{"compound": "coloradoite (HgTe)", "system": "Ge_Te, sublattice concentration 1/27", "method": "r2SCAN", "unit-cell parameter a [Å]": 6.555, "average distance from the dopant site to its 4 nearest neighbors [Å]": 2.552, "relative change in volume per atom [%]": -0.967}
{"compound": "6H-BaFeO3", "space_group": "P63/mmc", "system": "Ge substituting for Fe (site 1 of 2), 1 in 6", "method": "r2SCAN", "unit-cell parameter a [Å]": 5.643, "unit-cell parameter c [Å]": 13.77, "average distance from the dopant site to its 6 nearest neighbors [Å]": 1.928, "relative change in volume per atom [%]": 1.407}
{"compound": "AgLa2As2O", "space_group": "C2/m, No. 12", "method": "HSE06", "unit-cell parameter a [Å]": 15.39, "unit-cell edge length b [Å]": 4.386, "unit-cell parameter c [Å]": 11.04, "ρ [g cm⁻³]": 6.822, "⟨dNN⟩ [Å]": 2.480, "lattice angle β of the conventional cell [deg]": 133.9}
{"compound": "SnCdPb2Se4", "space_group": "R-3m, No. 166", "method": "r2SCAN", "unit-cell parameter a [Å]": 4.253, "unit-cell parameter c [Å]": 41.69}
{"compound": "HgCd2Te3", "space_group": "Cc, No. 9", "method": "r2SCAN", "unit-cell parameter a [Å]": 8.036, "unit-cell edge length b [Å]": 13.93, "unit-cell parameter c [Å]": 8.036}
{"compound": "Ti2LaKO6", "space_group": "P4/mmm, No. 123", "system": "N_O (site 2 of 3), x_N = 4.17%", "method": "r2SCAN", "unit-cell parameter a [Å]": 3.910, "unit-cell parameter c [Å]": 7.864, "average distance from the dopant site to its 2 nearest neighbors [Å]": 2.000, "relative change in volume per atom [%]": 0.529}
{"compound": "PtS2", "space_group": "Pbca", "lab value": "PtS2 (P-3m1): density = 7.66 g/cm³ (298 K)", "method": "r2SCAN+rVV10", "unit-cell parameter a [Å]": 5.434, "unit-cell edge length b [Å]": 5.519, "unit-cell parameter c [Å]": 8.002, "ρ [g cm⁻³]": 7.174, "⟨dNN⟩ [Å]": 2.182, "average spacing between neighboring layers [Å]": 4.001}
{"compound": "cubic Fe3O4", "system": "Re_Fe (6-fold site), x_Re = 16.7%", "method": "r2SCAN", "remark": "doubtful", "unit-cell parameter a [Å]": 8.503, "average distance from the dopant site to its 6 nearest neighbors [Å]": 2.012, "relative change in volume per atom [%]": 1.853}
{"compound": "brownmillerite Al2Ca2O5", "system": "In_Ca, sublattice concentration 1/8", "method": "HSE06", "unit-cell parameter a [Å]": 14.29, "unit-cell edge length b [Å]": 5.429, "unit-cell parameter c [Å]": 5.268, "average distance from the dopant site to its 7 nearest neighbors [Å]": 2.464, "relative change in volume per atom [%]": 0.634}
{"compound": "Al5NAs3Sb", "space_group": "P1, No. 1", "system": "Si_Sb, sublattice concentration 1/4", "method": "PBEsol", "unit-cell parameter a [Å]": 3.793, "unit-cell edge length b [Å]": 5.451, "unit-cell parameter c [Å]": 10.37, "average distance from the dopant site to its 4 nearest neighbors [Å]": 2.457, "relative change in volume per atom [%]": -1.502}
{"compound": "Co5Fe9Mn2", "space_group": "P4/mmm, No. 123", "system": "Au_Co (site 3 of 3), sublattice concentration 1/10", "method": "PBEsol", "unit-cell parameter a [Å]": 5.658, "unit-cell parameter c [Å]": 5.597, "average distance from the dopant site to its 8 nearest neighbors [Å]": 2.538, "relative change in volume per atom [%]": 2.216}
{"compound": "pyrite-type PtN2", "system": "Zn_N, sublattice concentration 1/16", "method": "r2SCAN", "unit-cell parameter a [Å]": 4.928, "average distance from the dopant atom to the nearest neighboring atom [Å]": 1.782, "relative change in volume per atom [%]": 6.353}
{"compound": "V3Te", "space_group": "Pm-3n, No. 223", "method": "r2SCAN", "unit-cell parameter a [Å]": 4.887, "ρ [g cm⁻³]": 7.979, "⟨dNN⟩ [Å]": 2.516, "average bond length from Te to its 12 closest atoms [Å]": 2.732}
{"compound": "Sn4Pb2S3Se3", "space_group": "P-3m1, No. 164", "method": "r2SCAN", "unit-cell parameter a [Å]": 4.214, "unit-cell parameter c [Å]": 20.66}
{"compound": "In2Pt3", "space_group": "P63/mmc, No. 194", "system": "Si_In (site 3 of 3), sublattice concentration 1/16", "method": "r2SCAN", "unit-cell parameter a [Å]": 5.590, "unit-cell parameter c [Å]": 13.85, "average distance from the dopant site to its 9 nearest neighbors [Å]": 2.756, "relative change in volume per atom [%]": -0.646}
{"compound": "Ti4C2SSe", "space_group": "P-6m2, No. 187", "method": "r2SCAN", "unit-cell parameter a [Å]": 3.233, "unit-cell parameter c [Å]": 11.43, "ρ [g cm⁻³]": 5.240, "⟨dNN⟩ [Å]": 2.265, "minimum atomic pair distance r_min [Å]": 2.162}
{"compound": "B2 TiRu", "space_group": "Pm-3m", "system": "Pb substituting for Ru, 12.5% Pb", "method": "r2SCAN", "unit-cell parameter a [Å]": 3.112, "average distance from the dopant site to its 8 nearest neighbors [Å]": 2.779, "relative change in volume per atom [%]": 4.526}
{"compound": "BiAgK2", "space_group": "Cmcm, No. 63", "method": "r2SCAN", "unit-cell parameter a [Å]": 10.63, "unit-cell edge length b [Å]": 8.491, "unit-cell parameter c [Å]": 6.360}
{"compound": "Mo2RuAl5", "space_group": "P4/mmm", "system": "Fe substituting for Ru, 1 in 4", "method": "PBEsol", "unit-cell parameter a [Å]": 3.785, "unit-cell parameter c [Å]": 8.157, "average distance from the dopant site to its 12 nearest neighbors [Å]": 2.671, "relative change in volume per atom [%]": -0.448}
{"compound": "wurtzite CdTe", "lab value": "a = 4.57, c = 7.47 Å", "method": "r2SCAN", "unit-cell parameter a [Å]": 4.632, "unit-cell parameter c [Å]": 7.595}
{"compound": "BaP3", "space_group": "C2/m, No. 12", "system": "Sb_P (3-fold site), sublattice concentration 1/24", "method": "r2SCAN", "unit-cell parameter a [Å]": 11.84, "unit-cell edge length b [Å]": 7.739, "unit-cell parameter c [Å]": 4.820, "average distance from the dopant site to its 3 nearest neighbors [Å]": 2.501, "relative change in volume per atom [%]": 1.903}
{"compound": "InAgZr2", "space_group": "P4/mmm, No. 123", "system": "Pd_Ag, sublattice concentration 1/8", "method": "r2SCAN", "unit-cell parameter a [Å]": 3.139, "unit-cell parameter c [Å]": 8.406, "average distance from the dopant site to its 12 nearest neighbors [Å]": 3.023, "relative change in volume per atom [%]": -0.531}
{"compound": "delta-Sb2Te", "system": "Co_Sb (site 3 of 3), sublattice concentration 1/24", "method": "r2SCAN+rVV10", "unit-cell parameter a [Å]": 4.244, "unit-cell parameter c [Å]": 17.67, "average distance from the dopant site to its 3 nearest neighbors [Å]": 2.551, "relative change in volume per atom [%]": -3.720}
{"compound": "RhIr2Nb", "space_group": "P4/mmm, No. 123", "system": "Ta_Nb, x_Ta = 12.5%", "method": "r2SCAN", "unit-cell parameter a [Å]": 3.895, "unit-cell parameter c [Å]": 3.874, "average distance from the dopant site to its 12 nearest neighbors [Å]": 2.749, "relative change in volume per atom [%]": -0.013}